Calculated properties

When Mo2S2SeTe (P3m1, no. 156) (-2% (0001) biaxial strain) is calculated with LDA, the volume is 18.6 Å³ per atom.

We ran LDA on Li2TaSbN4 (C2/m, no. 12) and found that its mean distance from the Sb site to its 6 nearest neighbours is 2.122 Å.

We ran PBEsol on IrGe (Pnma, no. 62) (+0.5% (001) biaxial strain) and found that its volume is 15.5 Å³ per atom. Experimentally, unstrained IrGe (Pnma) has a volume of 15.37 Å³/atom (diffraction).

When CoPtNi (Imm2, no. 44) (+1% (001) biaxial strain) is calculated with PBEsol, the density of states within about 0.2 eV of the Fermi level is 1.023 states/eV per atom, the mean Fermi velocity is 3.053 10⁵ m/s, the spin polarisation near the Fermi level is -63.90 % and the largest spin moment on one atom is 1.881 μB.